{"compound": "GaIn2Se3", "space_group": "No. 12", "method": "PET-OMat-S+D3(BJ) (machine-learned potential)", "remark": "without LO-TO splitting", "highest-frequency Γ mode without LO–TO splitting [1/cm]": 242}
{"compound": "AlIn4Sb5", "space_group": "No. 44", "method": "PET-OMAD-S (machine-learned potential)", "remark": "without LO-TO splitting", "highest-frequency Γ mode without LO–TO splitting [1/cm]": 295}
{"compound": "As2In4PSb", "space_group": "No. 8", "method": "DFT (PBEsol)", "remark": "without LO-TO splitting", "highest-frequency Γ mode without LO–TO splitting [1/cm]": 300}
{"compound": "N3Sc2Y", "space_group": "No. 12", "method": "r2SCAN meta-GGA", "remark": "without LO-TO splitting", "highest-frequency Γ mode without LO–TO splitting [1/cm]": 625}
{"compound": "Y3ReO8", "space_group": "Cmcm", "method": "MACE-MPA-0 (machine-learned potential)", "remark": "without LO-TO splitting", "highest-frequency Γ mode without LO–TO splitting [1/cm]": 816}
{"compound": "β-LiAl", "space_group": "Fd-3m", "method": "PBE+D3(BJ)", "remark": "without LO-TO splitting", "highest-frequency Γ mode without LO–TO splitting [1/cm]": 388}
{"compound": "NiAg", "space_group": "P-6m2", "method": "PET-OMat-S (machine-learned potential)", "remark": "without LO-TO splitting", "highest-frequency Γ mode without LO–TO splitting [1/cm]": 228}
{"compound": "O4ScTa", "space_group": "No. 115", "method": "DFT (PBEsol)", "remark": "without LO-TO splitting", "highest-frequency Γ mode without LO–TO splitting [1/cm]": 682}
{"compound": "rock-salt NaCl", "space_group": "Fm-3m", "system": "+1% uniaxial strain along [001]", "expt.": "NaCl (Fm-3m): highest zone-centre phonon 164 cm⁻¹ (film, far-infrared transmission)", "method": "revPBE", "remark": "without LO-TO splitting", "highest-frequency Γ mode without LO–TO splitting [1/cm]": 134}
{"compound": "AuCu3-type ThSn3", "space_group": "Pm-3m", "method": "DFT (PBEsol)", "remark": "without LO-TO splitting", "highest-frequency Γ mode without LO–TO splitting [1/cm]": 141}
{"compound": "AlGaNP", "space_group": "No. 156", "system": "ε_biax = -1% in the (0001) plane", "method": "DFT-LDA", "remark": "without LO-TO splitting", "highest-frequency Γ mode without LO–TO splitting [1/cm]": 707}
{"compound": "AlInO3", "space_group": "No. 155", "method": "MACE-MPA-0 (machine-learned potential)", "remark": "without LO-TO splitting", "highest-frequency Γ mode without LO–TO splitting [1/cm]": 654}